Simulation summary

## Cu3AsSe4 [I-42m]
MS-B86bl results
density of states within about 0.2 eV of the Fermi energy: 0.261 states/eV per atom

## InAlP2 [P-4m2], +1.5% biaxial strain in the (110) plane, other dimensions held
mBJ results
calculated bandgap: 2.33 eV
experiment: In0.5Al0.5P (zincblende random alloy, F-43m): smallest direct gap 2.6 eV (film, low-temperature optical absorption)